Crystal  Symmetry  System  measured  Method  Volume [Å³/atom]
ZrTeHCl  #160  -  -  r²SCAN+D3(BJ)  19.9
MgRuCuSi  F-43m  -  -  SCAN  12.8
potassium lithium vanadium selenide KLi2VSe4  #121  -  -  DFT-PBEsol  24.9
Fr2PBr5  #107  -  -  DFT-HSE06  42.6
scandium aluminum indium oxide Sc2AlInO6  #14  -  -  SevenNet-0+D3(BJ) (machine-learned potential)  10.7
thortveitite (Sc2Si2O7)  -  -  volume = 11.47 Å³/atom (diffraction)  r²SCAN+D3(BJ)-ATM  11.4
In3SbTe2  #71  at 2 GPa  -  vdW-DF2  32.6
AuAgCuZn intermetallic  #216  -  -  DFT (LDA)  14.1
SrZn2O3  Immm  -  -  MACE-MPA-0 (machine-learned potential)  12.9
In2BNP2  #8  -  -  DFT-PBEsol  16.8
Al3CuP2Se2  #115  -  -  DFT-r2SCAN  21.1
Ba2CaMgN8  C2  -  -  DFT-HSE06  16.4
copper niobium oxide CuNbO3  #12  -  volume = 13.54 Å³/atom (diffraction)  DFT-r2SCAN  13.8
titanium vanadium tin oxide TiVSn2O8  #71  -  -  DFT-r2SCAN  11.1
copper scandium aluminum oxide Cu3ScAl2O6  #12  -  -  DFT-PBEsol  10.8
zirconium titanium nitride ZrTi5N6  #123  -  -  PET-OMat-S (machine-learned potential)  10.1